Computed values

Task: estimate the GW (G0W0 from PBE) result for alpha-zirconium nitride iodide.
Answer: computed smallest direct gap 2.630 eV

Task: estimate the SevenNet-l3i5 (machine-learned potential) result for the lanthanum niobium oxide LaNbO3 (Pm-3m, #221).
Answer: formation energy -2.65 eV per atom

Task: estimate the GGA-PBEsol result for the barium zirconium tin oxide Ba4Zr3SnO12 (P4/mmm, #123).
Answer: lattice constant a 4.173 Å, lattice constant c 16.61 Å, density 6.508 g/cm³, mean distance to the nearest neighbour 2.247 Å, shortest distance from Ba to its first shell of neighbours 2.913 Å and longest distance from Ba to its first shell of neighbours 2.965 Å

Task: estimate the PET-OMat-S (machine-learned potential) result for Ge9Si (R3m) (+1.5% shear strain between [1-100] and [0001]).
Answer: energy relative to the unstrained cell 0.737 meV/atom and shear stress 0.616 GPa

Q: What does SevenNet-0 (machine-learned potential) give for rutile GeO2 (P42/mnm)?
A: The shear modulus (Hill average) is 115.0 GPa, the Young's modulus (Hill average) is 288.5 GPa, the elastic constant C11 is 256.7 GPa, the elastic constant C12 is 134.7 GPa, the elastic constant C13 is 148.7 GPa and the elastic constant C33 is 443.4 GPa.
Measurements on it find a shear modulus of 150.9 GPa (rutile, 293 K, Hill average of single-crystal elastic constants, ultrasonic pulse), a Young's modulus of 378 GPa (tetragonal, isotropic average), a C11 of 337.2 GPa (single crystal, ultrasonics), a C12 of 188.2 GPa (rutile structure, 298 K), a C13 of 187.4 GPa (single crystal, ultrasonics) and a C33 of 599.4 GPa (single crystal, ultrasonics).

Task: estimate the SevenNet-l3i5 (machine-learned potential) result for the gallium aluminum antimonide GaAlSb2 (Pmn21, #31).
Answer: formation energy -0.15 eV per atom

Task: estimate the r2SCAN+rVV10 result for Mo4Se7Te (Pm, #6).
Answer: computed band gap 0.76 eV

Q: What does SevenNet-0 (machine-learned potential) give for the indium gallium aluminum sulfide In2GaAlS6 (Cm, #8)?
A: The lowest optical phonon at the zone centre (negative if imaginary) is 49.06 cm⁻¹.

Q: What does LDA give for a two-dimensional crystal of InSbSe2Te (remark: doubtful)?
A: The ionization energy is 5.47 eV.

Q: What does GGA-PBE give for the manganese hafnium oxide MnHfO3 (R-3, #148)?
A: The computed band gap is 2.38 eV.

Q: What does GGA-PBEsol give for a two-dimensional crystal of tungsten telluride (WTe2)?
A: The computed smallest direct gap is 1.028 eV.

Q: What does GGA-PBE give for γ′-Fe4C (Pm-3m, #221) (spins ferromagnetic)?
A: The magnetic moment is 1.62 μB per atom.